Computed values

Compound, Space group, System, Functional, Result, experiment
TiN (titanium nitride), -, +1.5% [110] uniaxial strain, GFN1-xTB (tight binding), V/N 9.2 Å^3/atom, unstrained TiN (Fm-3m): volume = 9.49 Å³/atom (diffraction)
CdSnO₃ (cadmium metastannate), "R32, #155", -, PBE+D3, Hill-averaged shear modulus GH 49.54 GPa; VRH Young's modulus 132.9 GPa; C11 229.1 GPa; C12 136.9 GPa; C13 88.75 GPa, -
Ge₂SnTe₃, "P3m1, #156", -, PBEsol, formation enthalpy -0.15 eV per atom, -
Al₃As₂P, "Imm2, #44", -1% [010] uniaxial strain, PBEsol, cell parameter a 3.968 Å; cell length b 11.78 Å; lattice constant c 5.635 Å; theoretical density 3.300 g/cc; avg. NN distance rNN 2.397 Å; smallest first-neighbour distance of phosphorus 2.366 Å, -
GeO₈Si₃, "P2/m, #10", -1.6% [100] uniaxial strain, PBEsol, longest Ge–neighbour distance in the first coordination sphere 1.916 Å; average Poisson strain 0.470 %, -
CuGaS₂ (copper gallium sulfide), "P4/mmm, #123", +3% [001] uniaxial strain, LDA, lowest zone-center optical phonon frequency (negative if imaginary) 50.44 cm-1, -
AlTa, "P4/mmm, #123", -, PBE, lowest zone-center optical phonon frequency (negative if imaginary) 210.8 cm-1, -
Sb (antimony), "Pm3̄m, #221", R3̄m before relaxation, PBE+D3(BJ), DOS near EF (about ±0.4 eV) 0.485 states/eV per atom, -
ReRu, "P3m1, #156", "biaxial ε∥ = -3%, (0001) plane", PBEsol, (0001) out-of-plane strain 1.798 %, -
K2PdC2, P-3m1, -2.25% biaxial strain in the (10-10) plane, GW (G0W0 from PBE), calculated Eg^dir 1.820 eV, "unstrained K2PdC2 (P-3m1): smallest direct gap = 2.55 eV (powder, diffuse reflectance)"
Mg₃O₄Zn, "Pm3̄m, #221", -, PBEsol, "ν (Hill average) 0.229; speed of sound (longitudinal, polycrystalline) 8.442 km/s; speed of sound (shear waves, polycrystal) 5.007 km/s; Debye temperature (elastic) 781.0 K", -
zinc-blende aluminum phosphide, "F4̄3m, #216", "ε_biax = +2.25% in the (001) plane, all other strains zero", RPBE, lowest zone-center optical phonon frequency (negative if imaginary) 397.3 cm-1; average ε∞ 8.118; long-wavelength refractive index n∞ averaged over polarisation directions 2.849; birefringence (ne − no) -0.021, "unstrained AlP (F-43m): electronic permittivity = 7.54, refractive index = 3.03 (near band-gap wavelength)"
Fe₆Se₅Te, "R3, #146", -, PBE, magnetic moment 0.00 μB/atom, -
iron orthosilicate spinel, -, "biaxial ε∥ = -1.5%, (001) plane", PBE, theoretical density 4.892 g/cc; avg. NN distance rNN 1.784 Å; smallest first-neighbour distance of silicon 1.656 Å; longest Si–neighbour distance in the first coordination sphere 1.656 Å; (001) out-of-plane strain 1.462 %, "unstrained Fe2SiO4 (spinel, Fd-3m): density = 4.85 g/cm³"
Cu₁₉Mn₂Rh₇, "P4/mmm, #123", -, PBE, V/N 12.8 Å^3/atom, -
HfO2, P42/nmc, -, PBE, calculated Eg^dir 4.735 eV, HfO2 (phase not stated): smallest direct gap = 5.9 eV